r2SCANh run on Ba3V4O13 [C2/c] finished: calculated band gap = 4.33 eV
DD-RSH-CAM with spin-orbit coupling run on PtSe2 [P-3m1], r2SCAN-optimized structure finished: calculated band gap = 0.77 eV [experimental value: PtSe2 (1T, P-3m1): band gap = 0.62 eV (film, bilayer, scanning tunneling spectroscopy)]
CAM-B3LYP run on orthorhombic YFeO3 [Pnma], on the r2SCAN+U structure finished: calculated band gap = 6.74 eV [experimental value: band gap = 2.58 eV]
r2SCANh run on SrAl2O4 [P21], on the r2SCAN structure finished: calculated band gap = 5.76 eV [experimental value: band gap = 6.5 eV]
B3LYP run on Tl2SeO4 [Pnma] (remark: it relaxed far from the starting structure) finished: calculated band gap = 5.14 eV
HSEsol run on skutterudite IrSb3 finished: calculated band gap = 0.82 eV
DD-RSH-CAM run on ErBiW2O9 [Pnma], r2SCAN-optimized structure (remark: 4f levels left out) finished: calculated band gap = 5.16 eV
r2SCAN0 run on calcite CaCO3 [R-3c] finished: calculated band gap = 8.38 eV
HSE06 run on livingstonite (HgSb4S8), geometry: r2SCAN-rVV10 finished: calculated band gap = 1.73 eV [experimental value: band gap = 1.6 eV (295 K, p-type)]
r2SCANh run on orthorhombic PdS2, r2SCAN-optimized structure finished: calculated band gap = 0.99 eV [experimental value: band gap = 0.7 eV]
revPBE run on SrB4O7 [Pmn21] finished: calculated band gap = 7.14 eV [experimental value: optical gap = 10.33 eV (orthorhombic Pmn21, optical absorption edge)]
DD-r2SCANH with spin-orbit coupling run on chalcopyrite AgAlSe2 [I-42d], r2SCAN-optimized structure finished: calculated band gap = 2.72 eV [experimental value: band gap = 2.55 eV]